Simulation summary

Neutral $\mathrm{Pb_{S}}$ in Pb$_2$MgSSe$_2$ in P3m1 (cell size N$_{atoms}$ = 24) was studied in LDA (remark: doubtful: the cell isn't fully relaxed), where its calculated HOMO-LUMO energy gap ΔE$_{HL}$ equals 0.000 eV.

The (001) surface of ZnRhMg in I4/mmm (thickness t = 13.6 Å) was studied in HSE, where its calculated band gap equals 0.00 eV.

I substituting for Se (next to 1 Mn and 3 Sb) in MnSb4Se7 in C2/m (1 in 21) was studied in GGA-PBEsol (remark: not the ground state; doubtful: the moment doesn't fit the electron count, so bands are partly filled on this k-mesh), where its total magnetic moment per cell equals 14.51 μB and its largest atomic spin magnetic moment equals 4.214 μB.

anti-bixbyite zinc nitride was studied in HISS, where its calculated largest energy gap near the Fermi level equals 1.703 eV and its calculated HOMO-LUMO energy gap ΔE$_{HL}$ equals 1.703 eV. Experiment gives Zn3N2 (Ia-3) an optical gap of 1.25 eV (film, optical transmission).

$\mathrm{Cl_{Te}}$ (next to 1 Ti and 2 Zr) in a sheet of TiZr$_3$Te$_8$ (substituted fraction x = 1/24) was studied in HSE (remark: doubtful: it includes the strain energy of another functional's geometry), where its substitutional energy equals -0.94 eV.

Within r2SCAN+SOC, LiWF6 in Fm-3m (remark: doubtful: the average over energy may be far from the value at the Fermi level itself, and can even change the other way) is found to have an average DOS within approximately ±0.4 eV of the Fermi level of 0.714 states/eV per atom.

ZnPd$_2$V in P4/mmm was studied in MS-B86bl, where its average DOS within approximately ±0.2 eV of the Fermi level equals 0.597 states/eV per atom and its average electron speed at the Fermi level equals 4.098 10⁵ m/s.

ZnIrMg$_4$ in I4/mcm was studied in TM, where its average DOS within approximately ±0.4 eV of the Fermi level equals 0.408 states/eV per atom.

The (010) surface of Ga$_3$InPSb$_3$ in P1 (thickness t = 8.5 Å) was studied in HSE, where its calculated band gap equals 1.37 eV.

GaZn$_3$O$_4$ in I$\bar{4}$2m was studied in HSE, where its average DOS within approximately ±0.4 eV of the Fermi level equals 0.089 states/eV per atom.

Within PET-MAD-S 1.6 (machine-learned potential), the (110) surface of ZnMg$_2$S$_2$Se in Cmc2$_1$ (thickness t = 12.0 Å) is found to have a surface formation energy of 0.50 J m-2.

Within HSE, the (100) surface of AlNiCoRu in I$\bar{4}$m2 (thickness t = 3.6 Å) (remark: doubtful: it includes the strain energy of another functional's geometry) is found to have a surface formation energy of 2.13 J m-2.

Neutral $\mathrm{v_{Te}}$ (site 4 of 4) in MoW$_2$Se$_2$Te$_4$ in P3m1 (36-atom cell, μ$_i$ = μ$_i$(pure element)) was studied in r2SCAN+rVV10, where its ΔE$_f$ equals 2.46 eV.

Au$_4$Pt$_2$Ca in I4/mmm was studied in r2SCAN+SOC, where its calculated band gap equals 0.00 eV.

Within r²SCAN, the (110) surface of MgZrNi2Bi2 in I-42d (10.9 Å film) is found to have an ionization energy of 3.98 eV.

$\mathrm{Pt_{Zn}}$ in ZnTe (zinc telluride) (substituted fraction x = 1/16) was studied in TASK (remark: doubtful), where its total magnetic moment per cell equals 1.985 μB and its largest atomic spin magnetic moment equals 0.730 μB.

Within r²SCAN, neutral $\mathrm{v_{Ga}}$ in GaCd$_2$LiS$_4$ in I$\bar{4}$2m (cell size N$_{atoms}$ = 32) is found to have a total magnetic moment per cell of 3 μB and a largest atomic spin magnetic moment of 0.398 μB.

Within LDA, Se substituting for As in Sc4PAsSb2 in P2/m (1 in 4) is found to have an average DOS within approximately ±0.4 eV of the Fermi level of 0.261 states/eV per atom.

Within GGA-PBEsol, a (100) surface slab of GaPd$_2$Mn (approximately 8 Å in thickness, {110}-oriented with respect to the parent tetragonal axes) is found to have a largest atomic spin magnetic moment of 4.200 μB.

Within HSE, W$_2$V in I4/mmm is found to have a calculated band gap of 0.00 eV.

The (010) surface of InRh$_3$Mg$_2$ in Cmmm (thickness t = 13.2 Å) was studied in BEEF-vdW, where its calculated band gap equals 0.00 eV.

Within HSE, α-molybdenum diboride is found to have an average DOS within approximately ±0.4 eV of the Fermi level of 0.412 states/eV per atom.

Hg$_2$MgSSe$_2$ in Cmc2$_1$ was studied in GGA-PBEsol, where its cell volume per atom equals 26.6 Å^3/atom.

$\mathrm{Ge_{Mo}}$ in A15 SnMo$_3$ (substituted fraction x = 1/24) was studied in HSE, where its substitutional energy equals 1.54 eV.